NaBrF₂ (R3̄m, No. 166), pressurized to 10 GPa / DFT (LDA) / reciprocal of the direction-averaged inverse hole effective mass: 0.773 m_0
Ag₇Zr₆F₃₁ (R3̄, No. 148), under uniaxial strain of -1% in the [112̄0] direction / PET-OMat-S (machine-learned potential) / average volume per atom: 13.0 Å^3/atom [experiment: unstrained Ag7Zr6F31 (R-3): volume = 12.61 Å³/atom (diffraction)]
K₆H₄ClF (C2/m, No. 12) / evGW0@r²SCAN / calculated lowest direct bandgap: 6.799 eV
NaCl-type cadmium sulphide, under biaxial strain of +2.4% in the (111) plane / revM11 / calculated lowest direct bandgap: 7.273 eV [experiment: unstrained CdS (hexagonal, P63mc): band gap = 2.42 eV]
Ca₂MoO₄ (I4/mmm, No. 139) / DFT-PBEsol / near-Fermi-level density of states (DOS, window half-width ≈ 0.2 eV): 0.380 states/eV per atom
TiFePtZn (F4̄3m, No. 216) / DFT (r2SCAN) / calculated energy band gap: 0.00 eV
NbW₂Co₄ (I4mm, No. 107), cell parameters taken from NbW₂Mo₄ / DFT (r2SCAN) / total magnetic moment per atom: 1.23 μB per atom
Ba₃ZnAlSn₂ (Imm2, No. 44) / DFT-PBEsol / B_0: 32 GPa
YNi₂Zn (Pmma, No. 51), under +2.4% shear between [100] and [001] / PET-OMat-S (machine-learned potential) / ΔE vs. the undeformed cell: 0.510 meV per atom / shear component of the stress tensor: 0.431 GPa
SnBrCl (Cmmm, No. 65) / DFT (r2SCAN) / lowest zone-center optical phonon frequency (negative if imaginary): -49.92 cm⁻¹
RuCo₂Si₄ (R3̄m, No. 166) / SG4 / average volume per atom: 12.9 Å^3/atom
CaAg₆Sb₂ (P4/mmm, No. 123) / hybrid DFT (HSE06) / average volume per atom: 22.0 Å^3/atom
Cd₄STe₃ (P3m1, No. 156) / PET-OMat-S (machine-learned potential) / elastic modulus C44: 11.97 GPa / VRH Poisson's ratio: 0.339 / speed of sound (longitudinal, polycrystalline): 3.217 km s⁻¹ / aggregate shear-wave velocity V_S: 1.586 km s⁻¹ / Debye temperature from elastic constants: 164.2 K
Rh₅Al₃ (Cmmm, No. 65), under biaxial strain of -0.5% in the (001) plane / DFT (r2SCAN) / near-Fermi-level density of states (DOS, window half-width ≈ 0.2 eV): 0.535 states/eV per atom / ΔE vs. the undeformed cell: 0.848 meV per atom / mean in-plane stress (negative in compression): -1.870 GPa
Zn4InAlO7 (P63/mmc) / DFT-PBEsol / calculated energy band gap: 1.21 eV
AgIn₅ (I4/mcm, No. 140), pressurized to 2 GPa / hybrid DFT (HSE06) / average volume per atom: 24.2 Å^3/atom
Rb₂KNb₃O₉ (P3m1, No. 156) / PET-OMat-S+D3(BJ) (machine-learned potential) / average volume per atom: 13.7 Å^3/atom
Hf3Zr3PtSb2 (P-62m), -0.5% biaxial strain in the (11-20) plane / rMS-RPBEl / near-Fermi-level density of states (DOS, window half-width ≈ 0.2 eV): 0.592 states/eV per atom
NbTaGe (I4/mmm, No. 139) / PET-OMat-S (machine-learned potential) / average volume per atom: 17.6 Å^3/atom
BiSeI (P21/m) / optPBE-vdW / average volume per atom: 37.7 Å^3/atom [experiment: BiSeI (Pnma): volume = 32.34 Å³/atom (293 K, diffraction)]
ZrSn₂PtS₈ (P3m1, No. 156), under uniaxial strain of +3% in the [11̄00] direction / rev-vdW-DF2 / calculated energy band gap: 0.46 eV
WMoO₄ (Amm2, No. 38) / r²SCAN+rVV10 / reciprocal of the direction-averaged inverse hole effective mass: 0.488 m_0
Mg₂Pt₃Si (R3̄m, No. 166) / DFT-PBEsol / enthalpy of formation: -0.82 eV per atom
RbLiGeF6 (P312) / PET-MAD-S 1.6 (machine-learned potential) / average volume per atom: 15.4 Å^3/atom